{"compound": "ordered Ge2.5Si1.5C3", "space_group": "Cm", "method": "r²SCAN", "density of electronic states g(E) within roughly 0.4 eV on either side of the Fermi level [states/eV per atom]": 0.101}
{"compound": "Sn3CdS4", "space_group": "Pm-3m", "method": "PET-MAD-S 1.6 (machine-learned potential)", "atomic volume [Å³ per atom]": 23.6}
{"compound": "Ca2WO3F4", "space_group": "Cc", "method": "LDA", "remark": "doubtful", "me* [m₀]": 2.30}
{"compound": "V", "space_group": "Im-3m", "system": "Pd substituting for V, 1 in 32", "method": "rVV10", "density of electronic states g(E) within roughly 0.4 eV on either side of the Fermi level [states/eV per atom]": 1.511}
{"compound": "YFeSi", "space_group": "P4/nmm", "method": "OFR2", "density of electronic states g(E) within roughly 0.4 eV on either side of the Fermi level [states/eV per atom]": 0.835}
{"compound": "TiTe2", "space_group": "P6_3mc", "system": "atomically thin sheet, 1-layer slab", "method": "vdW-DF-cx", "calculated band gap [eV]": 0.00, "measured": "bulk TiTe2 (P-3m1): band gap 0 eV (metallic, no gap)"}
{"compound": "(001)-oriented RbO4I surface", "space_group": "I4_1/a", "system": "12.9 Å thick", "method": "HSE06", "electron affinity (EA) [eV]": 4.21}
{"compound": "ScHfP2", "space_group": "I41/amd", "system": "(110) surface, 5.5 Å film", "method": "HISS", "calculated band gap [eV]": 0.00}
{"compound": "WTe2", "space_group": "P-6m2", "system": "atomically thin sheet, 1-layer slab", "method": "HSE06+BSE", "EB of the lowest-lying direct exciton [eV]": 0.388, "optical gap (lowest bright exciton) [eV]": 1.086}
{"compound": "(100)-oriented SrLa4Te5 surface", "space_group": "I4/mmm", "system": "4.5 Å thick", "method": "MACE-MPA-0 (machine-learned potential)", "surface energy σ [J m⁻²]": 0.61}
{"compound": "Ta2W3Mo2", "space_group": "C2/m", "system": "neutral N interstitial (N_i), supercell size: 28 atoms", "method": "HISS", "density of electronic states g(E) within roughly 0.4 eV on either side of the Fermi level [states/eV per atom]": 0.364}
{"compound": "PtGeS", "space_group": "Pca21", "system": "(100) surface, 11.7 Å film", "method": "LDA", "remark": "doubtful: the gap is so narrow that the bands may be crossed or inverted", "calculated smallest valence-to-conduction band gap at the same k-point [eV]": 0.266}
{"compound": "Al6P5As", "space_group": "C222", "system": "Ge-on-Al substitution (Ge_Al) (next to 4 P), x_Ge = 4.17%", "method": "HSE06", "calculated widest band gap in the vicinity of the Fermi level [eV]": 2.073, "calculated gap between the highest occupied and lowest unoccupied levels [eV]": 0.000}
{"compound": "ordered Rb0.5Li0.5Cl", "space_group": "P4/nmm", "system": "neutral Li self-interstitial (Li_i), vs. pure elements, 32 atoms/cell", "method": "HSE06", "remark": "doubtful: it includes the strain energy of another functional's geometry", "ΔEf [eV]": 2.09}
{"compound": "Ru6CoAg", "space_group": "P4/mmm", "system": "Au-on-Co substitution (Au_Co), 1-in-4 replacement", "method": "PET-OMat-S (machine-learned potential)", "substitution energy [eV]": 1.09}
{"compound": "CdHgZn2Te4", "space_group": "Cm", "method": "PBEsol+D3(BJ)", "calculated smallest valence-to-conduction band gap at the same k-point [eV]": 0.502}
{"compound": "Fe3Co4Pt2Ni", "space_group": "P4mm", "system": "neutral Co vacancy (V_Co) (site 4 of 4), supercell size: 40 atoms", "method": "PBEsol", "density of electronic states g(E) within roughly 0.4 eV on either side of the Fermi level [states/eV per atom]": 0.949, "degree of spin polarisation around EF [%]": -52.02, "total magnetization of the cell [μB]": 65.31, "max. atomic spin moment ms [μB]": 2.805}
{"compound": "ordered Ge0.25Si0.75", "space_group": "P31m", "system": "P-on-Ge substitution (P_Ge) (site 2 of 2), x_P = 5.56%", "method": "PBEsol", "calculated gap between the highest occupied and lowest unoccupied levels [eV]": 0.000}
{"compound": "K2SiH6", "space_group": "Fm-3m", "system": "neutral F interstitial (F_i), supercell size: 36 atoms", "method": "HSE06", "calculated widest band gap in the vicinity of the Fermi level [eV]": 2.106, "calculated gap between the highest occupied and lowest unoccupied levels [eV]": 0.672, "total magnetization of the cell [μB]": 1, "max. atomic spin moment ms [μB]": 0.122}
{"compound": "Mn2CoPtNi8", "space_group": "P2/m", "method": "HSE06", "heat of formation [eV/atom]": -0.24}
{"compound": "SrPt4Ga2", "space_group": "P4_2/mnm", "method": "OFR2", "density of electronic states g(E) within roughly 0.4 eV on either side of the Fermi level [states/eV per atom]": 0.379}
{"compound": "(110)-oriented Heusler Rh2NiSn surface", "system": "8.6 Å thick", "method": "r²SCAN", "remark": "doubtful", "vacuum work function [eV]": 4.55}
{"compound": "(11-20)-oriented SrZnGa surface", "space_group": "P6_3/mmc", "system": "6.8 Å thick", "method": "HISS+SOC", "remark": "doubtful: it includes the strain energy of another functional's geometry", "surface energy σ [J m⁻²]": 0.90}
{"compound": "ordered ScTe0.25Se0.75", "space_group": "Pmmm", "system": "neutral Se-on-Te antisite (Se_Te), vs. pure elements, 32 atoms/cell", "method": "r²SCAN", "ΔEf [eV]": -1.23}
{"compound": "PbMn2Br6", "space_group": "C2/m", "system": "atomically thin sheet, 1-layer slab", "method": "HISS", "magnetization M [Bohr magnetons per atom]": 1.11}
{"compound": "Ti2Rh6B", "space_group": "Fm-3m", "system": "neutral O interstitial (O_i), supercell size: 36 atoms", "method": "HSE06", "density of electronic states g(E) within roughly 0.4 eV on either side of the Fermi level [states/eV per atom]": 0.445}
{"compound": "PdNi3B2", "space_group": "Fmm2", "system": "neutral Pd-on-Ni antisite (site 2 of 2), 36-atom cell, from the pure elements", "method": "MACE-MPA-0 (machine-learned potential)", "ΔEf [eV]": 0.50}
{"compound": "Ba2CuO3", "space_group": "Immm", "system": "S-on-O substitution (S_O) (next to 2 Cu), 1-in-15 replacement", "method": "SevenNet-l3i5 (machine-learned potential)", "substitution energy [eV]": 2.34}
{"compound": "Ni3Pt5Pd6Al2", "space_group": "C2", "method": "HSE06", "calculated band gap [eV]": 0.00}
{"compound": "Ru5Pt3", "space_group": "Cmm2", "system": "neutral Pt vacancy (V_Pt) (site 2 of 2), supercell size: 32 atoms", "method": "PBEsol", "density of electronic states g(E) within roughly 0.4 eV on either side of the Fermi level [states/eV per atom]": 1.148}
{"compound": "Hf6Zr2Mn", "space_group": "P-62m", "system": "Ta-on-Zr substitution (Ta_Zr), 1-in-6 replacement", "method": "LDA", "density of electronic states g(E) within roughly 0.4 eV on either side of the Fermi level [states/eV per atom]": 1.166}
{"compound": "Ti3Ru", "space_group": "Fm-3m", "method": "r2SCAN+SOC", "density of electronic states g(E) within roughly 0.2 eV on either side of the Fermi level [states/eV per atom]": 0.688, "max. atomic spin moment ms [μB]": 1.231, "maximum magnitude of the site-projected orbital moment [μB]": 0.021}